PET-OMAD-S+D3(BJ) (machine-learned potential) run on C₄H₅N₃O₅ [P1̄] finished: cell volume per atom = 9.3 A^3/atom; vs experiment: volume 9.84 Å³/atom (170 K, diffraction)